Calculated properties

Cl at the Te position in tetradymite-type Sb2SeTe2 (1 in 14) was studied in r²SCAN+D3(BJ), where its calculated maximum bandgap in the neighbourhood of the Fermi energy equals 0.258 eV and its calculated occupied-unoccupied gap equals 0.000 eV. As measured, undoped Sb2SeTe2 (R-3m) has a band gap of 0.34 eV (296 K, optical transmission). A neutral missing Al atom in In2GaAlN4 in Amm2 (32-atom cell) was studied in revPBE0 (remark: doubtful: the cell, or its vacuum, may be too small for this result), where its calculated maximum bandgap in the neighbourhood of the Fermi energy equals 0.886 eV, its calculated occupied-unoccupied gap equals 0.886 eV, its net spin magnetic moment per cell equals 1 μ_B and its maximum local spin moment equals 0.373 μ_B.